r²SCAN gives Ba2HTeO6 [No. 1] a volume per atom of 15.1 Å³ per atom.
r²SCAN predicts that ScCr2B6 [Immm] has a volume per atom of 8.8 Å³ per atom.
r²SCAN gives TiSi2O6 [No. 61] a volume per atom of 14.1 Å³ per atom.
r²SCAN predicts that Ta2WCr [No. 225] has a volume per atom of 16.0 Å³ per atom.
r²SCAN predicts that SrCrPu2N4 [No. 63] has a volume per atom of 15.3 Å³ per atom.
r²SCAN predicts that BaIn4 [No. 139] has a volume per atom of 30.3 Å³ per atom.
r²SCAN gives Dy2Ni3Si5 [No. 72] a volume per atom of 14.8 Å³ per atom.
r2SCAN+rVV10 gives InF [No. 176] a volume per atom of 21.6 Å³ per atom.
r2SCAN+rVV10 gives C16H12F2N2O [P-1] a volume per atom of 9.4 Å³ per atom.
r2SCAN+rVV10 predicts that C16H28CuN2O10S4 [No. 2] has a volume per atom of 9.3 Å³ per atom.
r²SCAN gives Nb5Ir4Pt [P4/mmm] a volume per atom of 15.9 Å³ per atom.
r²SCAN gives Ti3Mn3SiAs2 [No. 189] a volume per atom of 14.7 Å³ per atom.
r²SCAN predicts that Mo2CoPt [No. 47] has a volume per atom of 14.2 Å³ per atom.
r²SCAN gives InNbB2O6 [No. 31] a volume per atom of 14.1 Å³ per atom.
r²SCAN gives YMg4Cu2 [No. 65] a volume per atom of 20.3 Å³ per atom.
r2SCAN+U gives TlMo(AsO4)2 [No. 2] a volume per atom of 15.7 Å³ per atom.
r²SCAN gives Sr2Ag3Al5 [No. 72] a volume per atom of 21.9 Å³ per atom.
r²SCAN gives SmAu3Al7 [No. 167] a volume per atom of 18.0 Å³ per atom. In experiments on it, the volume is 17.86 Å³/atom (diffraction).
r²SCAN predicts that Sr2IrInN [No. 123] has a volume per atom of 23.5 Å³ per atom.
r²SCAN gives Sc7Au3N2 [No. 65] a volume per atom of 17.1 Å³ per atom.
r²SCAN gives Ti3GaC [No. 12] a volume per atom of 14.2 Å³ per atom.
r²SCAN gives YNi2Ga2B [No. 123] a volume per atom of 14.1 Å³ per atom.
r²SCAN gives Ti5Al [P-62m] a volume per atom of 16.9 Å³ per atom.
r²SCAN predicts that CeCm4O10 [No. 139] has a volume per atom of 13.3 Å³ per atom.